## α-Ge3N4, +2% equibiaxial strain in (10-10), other strain components zero
r²SCAN results
m_e*: 0.23 m₀

## rhombohedral CaAl2ZrO6 (space group R32)
vdW-DF-C09 results
hole effective mass m_h* harmonically averaged over directions: 0.979 m₀

## monoclinic SnGeSi2O8 (space group Pm), ε_biax = -1.5% in the (001) plane
GGA-PBE results
calculated band gap E_g: 2.6 eV

## BaSb2O6 (space group P-31m), +1.2% biaxial strain in the (0001) plane
CHGNet 0.3.0 (machine-learned potential) results
mean atomic volume: 16 A^3/atom
measured: unstrained BaSb2O6 (P-31m): volume 15.59 Å³/atom (294 K, diffraction)

## BiAl3O6 (space group R3)
DFT-LDA results
hole effective mass m_h* harmonically averaged over directions: 1.609 m₀
arithmetic mean of the Voigt and Reuss shear moduli: 101.4 GPa
Young's modulus (Voigt–Reuss–Hill average): 258.4 GPa
C11: 368.6 GPa
C12: 146.2 GPa

## FeCo4 (space group I4/mmm), +2% uniaxial strain along [100]
GGA-PBEsol results
c-axis lattice parameter: 17.30 Å
density ρ: 9.107 g/cm³
mean nearest-neighbour distance: 2.425 Å
d_min(Co–first shell): 2.417 Å
maximum first-shell bond length around cobalt: 2.507 Å
⟨ε_⊥⟩: -0.570 %

## NiO, atomically thin sheet, -1.2% in-plane uniaxial strain perpendicular to the shortest lattice vector
GGA-PBEsol results
mean nearest-neighbour distance: 1.865 Å
thickness between the outermost atoms: 0.065 Å
d_min(O–first shell): 1.865 Å
maximum first-shell bond length around oxygen: 1.897 Å
resulting in-plane strain in the transverse direction: 0.555 %

## tetragonal IrCo2 (space group I4/mcm)
DFT-LDA results
net magnetization: 1.3 μB per atom

## orthorhombic TaTi3Si2Ge2 (space group Pmmm)
GGA-PBEsol results
mean atomic volume: 15 A^3/atom

## CuGaS2 (space group P3m1), +2% biaxial strain in the (0001) plane, other dimensions held
GGA-PBEsol results
remark: doubtful
mean nearest-neighbour distance: 2.276 Å
d_min(S–first shell): 2.244 Å

## hexagonal AlBNP (space group P-6m2), ε_biax = -0.75% in the (0001) plane
PBE+D3 results
elastic strain energy: 3.017 meV atom⁻¹
average in-plane stress (tensile positive): -4.434 GPa

## fcc Ru
LAK results
density of states within about 0.2 eV of the Fermi energy: 1.113 states/eV per atom
mean magnitude of the group velocity on the Fermi surface: 6.728 10⁵ m/s
arithmetic mean of the Voigt and Reuss shear moduli: 164.6 GPa
Young's modulus (Voigt–Reuss–Hill average): 412.7 GPa
C11: 422.5 GPa
C12: 207.8 GPa
measured: Ru (P63/mmc): shear modulus 172 GPa; Ru (hcp, P63/mmc): Young's modulus 414 GPa (293 K, static)

## orthorhombic LiTaO3 (space group Cmcm)
MACE-MPA-0 (machine-learned potential) results
arithmetic mean of the Voigt and Reuss shear moduli: 14.34 GPa
Young's modulus (Voigt–Reuss–Hill average): 39.98 GPa
ν_H: 0.394
longitudinal wave speed c_L in a polycrystal: 3.934 km/s
polycrystalline shear wave velocity: 1.645 km/s
Debye characteristic temperature from elastic data: 225.7 K
measured: LiTaO3 (R3c): Young's modulus 200 GPa (approximate value), longitudinal speed of sound 6.19 km/s, Debye temperature 452 K (single crystal, diffraction); LiTaO3 (trigonal, R3c): shear modulus 92.02 GPa (298 K, Hill average of measured adiabatic single-crystal elastic constants), Poisson's ratio 0.207 (298 K, Hill average of measured adiabatic single-crystal elastic constants), transverse speed of sound 3.514 km/s (298 K, Hill average of measured adiabatic single-crystal elastic constants)

## monoclinic InNbS2Se2 (space group Pm), uniaxial strain ε = +1.5% along [001]
PBE+D3(BJ) results
maximum first-shell bond length around selenium: 2.739 Å
⟨ε_⊥⟩: -0.022 %

## orthorhombic TiGeSi (space group F222), uniaxial strain ε = -3% along [001]
PET-OMat-S (machine-learned potential) results
mean atomic volume: 15 A^3/atom

## hexagonal ThHg2 (space group P63/mmc)
GGA-PBEsol results
C33: 105.0 GPa
C44: 47.21 GPa
ν_H: 0.316
longitudinal wave speed c_L in a polycrystal: 3.175 km/s
polycrystalline shear wave velocity: 1.647 km/s
Debye characteristic temperature from elastic data: 187.9 K